First-principles data

Calculations on delafossite PdCoO2 [R-3m] with DFT (PBEsol) yield an elastic constant C13 of 159.1 GPa, an elastic constant C33 of 578.3 GPa, an elastic constant C44 of 62.23 GPa, a Poisson's ratio (Hill average) of 0.330, a longitudinal speed of sound in a polycrystal of 6.586 km/s and a transverse speed of sound in a polycrystal of 3.319 km/s.

Calculations on SnHf$_{2}$SiO$_{8}$ [Cmmm] with DFT (PBEsol) (remark: doubtful: two programs disagree under PBEsol) yield a mean lattice thermal conductivity at 300 K of 16.83 W/(m K) and a mean lattice thermal conductivity at 300 K with a single isotope of each element of 17.00 W/(m K).

In experiments on BP (F-43m), the volume is 11.68 Å³/atom (diffraction). With r2SCAN meta-GGA, we obtain for wurtzite boron phosphide a volume of 12 Å³/atom.

Calculations on Ta3Ti2W [Cmmm] with DFT (PBEsol) yield a volume of 17 Å³/atom.

With r2SCAN meta-GGA, we obtain for HfZr$_{3}$Zn$_{2}$ [P4mm] a formation energy of -0.2 eV/atom.

Calculations on In5AlSb5As [P3m1] with r2SCAN meta-GGA (remark: without LO-TO splitting) yield a highest zone-center phonon frequency of 312 cm-1.

Calculations on Tl$_{2}$CdZnF$_{6}$ [P4/mmm] (+2.4% biaxial strain in the (001) plane) with SevenNet-0 (machine-learned potential) yield an energy relative to the unstrained cell of 5.843 meV/atom and a mean in-plane stress, positive in tension of 2.263 GPa.

Calculations on HfTi$_{2}$GeO$_{8}$ [Cmm2] with r2SCAN meta-GGA yield a lattice constant a of 6.484 Å, a lattice constant b of 6.556 Å, a lattice constant c of 6.024 Å, a density of 6.158 g/cm³ and a mean distance to the nearest neighbour of 1.932 Å.

Calculations on manganese [R$\bar{3}$m] with r2SCAN meta-GGA (remark: without LO-TO splitting) yield a highest zone-center phonon frequency of 287 cm-1.

With HISS, we obtain for LuCuOTe [P4/nmm] an elastic constant C13 of 49.83 GPa, an elastic constant C33 of 121.9 GPa, an elastic constant C44 of 23.71 GPa, a Poisson's ratio (Hill average) of 0.306, a longitudinal speed of sound in a polycrystal of 3.905 km/s and a transverse speed of sound in a polycrystal of 2.064 km/s.

Calculations on Zr$_{2}$Co$_{2}$Ag [Immm] with PET-OMat-S (machine-learned potential) yield a bulk modulus of 135 GPa.

Calculations on CaAg$_{3}$Si$_{2}$ [P6/mmm] with DFT (PBEsol) yield a lowest optical phonon at the zone centre (negative if imaginary) of 53.85 cm⁻¹.